First-principles data

According to HSE06 hybrid DFT, CsBO2 (cesium metaborate) (#167) has a calculated E_g^dir of 5.51 eV.

According to HSE06 hybrid DFT, LiLa(CN2)2 (#11) has a calculated E_g^dir of 4.37 eV.

At the r2SCANh level, Zn5SeS4 (#119) shows a calculated E_g^dir of 3.07 eV, a density of 4.39 g/cm3 and a signed distance to the hull of all other phases (positive above) of 6 meV per atom.

At the HSE06 hybrid DFT level, Mg2ZnO3 (#71) shows a calculated E_g^dir of 5.38 eV.

At the HSE06 hybrid DFT level, Zn2SiTe4 (#82) shows a calculated E_g^dir of 1.80 eV.

At the HSE06 hybrid DFT level, BaSrNBr (#166) shows a calculated E_g^dir of 2.38 eV and a calculated energy gap including spin-orbit interaction of 2.37 eV.

At the HSE06 hybrid DFT level, TlOH·H2O (#36) shows a calculated E_g^dir of 4.09 eV.

In experiments on LiBC4N4 (P-43m), the density is 1.228 g/cm³ (cubic, calculated from X-ray cell). According to HSE06 hybrid DFT, LiBC4N4 (P-43m) has a calculated E_g^dir of 8.19 eV, a density of 1.21 g/cm3 and a signed distance to the hull of all other phases (positive above) of 448 meV per atom.

Experiment gives Y2SiO5 (C2/c) an optical gap of 6.69 eV (8 K). According to HSE06 hybrid DFT, X2-yttrium monosilicate has a calculated E_g^dir of 6.51 eV.

At the r2SCAN+U level, MgVO2 (#166) shows a calculated E_g^dir of 2.68 eV.

At the HSE06 hybrid DFT level, ZnHfO3 (#167) shows a calculated E_g^dir of 5.28 eV.

At the r2SCAN meta-GGA level, Cu2GeSe2S (#36) shows a calculated E_g^dir of 0.30 eV.